| Crystal | Symmetry | System | Method | Result | experiment |
|---|---|---|---|---|---|
| Ta3NbO10 | No. 8 | (001) in-plane biaxial strain of +1.6% | DFT-HSE06 | calculated direct gap E_g,dir 3.209 eV; strain-induced change in total energy 11.27 meV atom⁻¹; direction-averaged in-plane stress σ_ip (positive for tension) 8.302 GPa | - |
| sulphur dioxide | No. 41 | - | HSE06+D3 | calculated direct gap E_g,dir 5.178 eV; harmonic average of the effective mass of holes over crystal directions 2.059 m_0 | - |
| CdSn2ZnO4 | No. 44 | constrained to the MgSn2ZnO4 lattice | AK13 | calculated direct gap E_g,dir 1.712 eV | - |
| NaAg2GaCl6 | R3 | on the lattice of NaAg2InCl6 | DD-PBE0 | calculated direct gap E_g,dir 4.106 eV | - |
| YScGa2N4 | No. 160 | - | MGGAC | calculated direct gap E_g,dir 1.635 eV | - |
| BaScCuTe2Se | No. 36 | - | DFT-HSE06 | calculated direct gap E_g,dir 1.235 eV | - |
| CaGe2S3 | P-3m1 | - | DFT-HSE06 | calculated direct gap E_g,dir 1.358 eV; shear modulus (VRH average) 45.44 GPa; Young's modulus (Voigt–Reuss–Hill average) 111.0 GPa; stiffness matrix element C11 121.6 GPa; stiffness matrix element C12 30.74 GPa; stiffness matrix element C13 44.43 GPa | - |
| Al7P2AsSb4 | No. 160 | - | DFT-PBEsol | calculated direct gap E_g,dir 0.341 eV | - |
| B1 yttrium mononitride | - | uniaxially strained by -0.75% along [001] | QSGW | calculated direct gap E_g,dir 1.817 eV | unstrained YN (Fm-3m): smallest direct gap 1.45 eV (powder, optical absorption edge) |
| Mo2VReS8 | No. 44 | - | optB88-vdW | calculated direct gap E_g,dir 1.104 eV | - |
| Cr2Ga2SeS5 | Cm | spins alternating (001) planes | DFT-HSE06 | calculated direct gap E_g,dir 2.408 eV; maximum local spin moment 3.084 Bohr magnetons | - |
| GaBNP | C2/m | - | DFT-HSE06 | calculated direct gap E_g,dir 2.770 eV; harmonic average of the effective mass of holes over crystal directions 0.494 m_0 | - |